DFT results

triclinic GaIn<sub>3</sub>La<sub>3</sub> (space group P-1), neutral In on the Ga site, 28-atom supercell by WC -> electronic DOS in a window of about ±0.4 eV centered on the Fermi energy 0.928 states/eV per atom
monoclinic AlBiTe<sub>3</sub> (space group P2<sub>1</sub>/m), (0 1 0) slab, thickness t = 4.1 Å by DFT-PBEsol -> γ<sub>surf</sub> 0.21 J m⁻²
tetragonal CuPd<sub>2</sub>Zr (space group I4/mmm), (1 0 0) slab, thickness t = 3.9 Å by BEEF-vdW (remark: doubtful) -> electronic DOS in a window of about ±0.2 eV centered on the Fermi energy 1.098 states/eV per atom
cubic SnTe, Co-on-Sn substitution, 1 in every 16 substituted by LC-ωPBE (remark: doubtful) -> calculated maximum gap around the Fermi energy 4.678 eV [experiment: undoped SnTe (NaCl type, Fm-3m): band gap 0.18 eV (at L)]
CaCu2O3 (space group Pmmn) by r²SCAN+D3(BJ)-ATM -> electronic DOS in a window of about ±0.4 eV centered on the Fermi energy 0.272 states/eV per atom
scheelite-type ReKO<sub>4</sub> by DFT-r2SCAN -> unit cell dimension a 5.697 angstrom, cell length c 12.51 angstrom [experiment: a = 5.674, c = 12.696 Å (powder XRD)]
hexagonal Sc<sub>4</sub>C<sub>2</sub>SbTe (space group P-6m2), (11-20) slab, thickness t = 5.2 Å by DFT-HSE06 (remark: doubtful: it includes the strain energy of another functional's geometry) -> γ<sub>surf</sub> 1.35 J m⁻²
Zr6BiSb (space group Pm-3), Cd substituting for Bi, 1 in 4 by DFT-HSE06 -> energy of substitution 0.82 eV
Sn4Si4CGe7 (space group Cm) by PET-OMAD-S+D3(BJ) (machine-learned potential) -> G<sub>Hill</sub> 34.66 GPa, Hill-averaged Young's modulus 89.20 GPa, VRH Poisson's ratio 0.287, empirical Vickers hardness estimate 5.233 GPa
SrMgPd2Ga (space group I-4m2), neutral Sr interstitial, 25-atom cell, from the pure elements by PET-OMAD-S (machine-learned potential) -> E<sub>f</sub> 2.59 eV
tetragonal RhTi<sub>5</sub> (space group P4/mmm), Mn-on-Ti substitution (next to 1 Rh and 12 Ti), 1 in every 20 substituted by DFT-HSE06 -> electronic DOS in a window of about ±0.4 eV centered on the Fermi energy 0.740 states/eV per atom
MgAgInSe3 (space group Cm) by DFT-r2SCAN -> CBM effective mass 0.13 m_e
orthorhombic AuLaOS (space group Cmme), neutral O vacancy defect, pure-element reservoirs, 32-atom supercell by SevenNet-l3i5 (machine-learned potential) -> E<sub>f</sub> 4.82 eV
TiTaC2 (space group P4mm), Hf substituting for Ta (site 3 of 3), 1 in 12 by LAK -> electronic DOS in a window of about ±0.4 eV centered on the Fermi energy 0.253 states/eV per atom
Cu5Zn4Sn (space group P4/mmm) by TM -> calculated VBM–CBM gap 0.00 eV
RhPdCuAl (space group F-43m) by optB86b-vdW -> electronic DOS in a window of about ±0.4 eV centered on the Fermi energy 0.363 states/eV per atom